compound, symmetry, case, method, cell volume per atom [A^3/atom], observed
tetragonal TiVZn6, "P4/mmm, No. 123", +1% uniaxial strain parallel to [110], PBE, 14.6, -
monoclinic InGa2AlP4, "Pm, No. 6", -, PBE, 22.2, -
rock-salt CsCl, Fm-3m, -, revPBE, 44.3, volume = 43.24 Å³/atom (diffraction)
calcite-type GaBO3, -, (10-10)-plane biaxial strain: +3%, r2SCAN, 8.9, "unstrained GaBO3 (R-3c): volume = 8.53 Å³/atom (100 K, diffraction)"
monoclinic GeSi2O6, "C2, No. 5", -, rigid-ion Morse (force field), 13.7, -
cubic AsTe, "Fm-3m, No. 225", (111)-plane biaxial strain: -1%, PBEsol, 24.7, -
LuScF6, P-3m1, -, WC, 12.5, -
cubic Laves phase SrPd2, "Fd-3m, No. 227", -, RPBE, 21.7, volume = 19.97 Å³/atom (diffraction)
hexagonal Ta4VN5, "P-6m2, No. 187", (0001)-plane biaxial strain: +1.6%, r2SCAN, 10.7, -
WMoFeB2, Cmmm, -, PBEsol, 10.3, -
rhombohedral CdZn4SSe4, "R3m, No. 160", +1.5% uniaxial strain parallel to [0001], PET-OMAD-S (machine-learned potential), 22.9, -
tetragonal CoNi2Al3, "P4/mmm, No. 123", (001)-plane biaxial strain: +2%, CHGNet 0.3.0 (machine-learned potential), 12.0, -
rhombohedral Bi, "R-3m, No. 166", -, AM05, 34.8, "volume = 35.07 Å³/atom (78 K, diffraction)"
HfZrAu2Al2, P-62m, -, PBEsol, 18.1, -
trigonal TiS2, "P-3m1, No. 164", -, LDA, 17.2, volume = 19.14 Å³/atom (diffraction)
SnC, P63mc, at 12 GPa, PBEsol, 14.8, -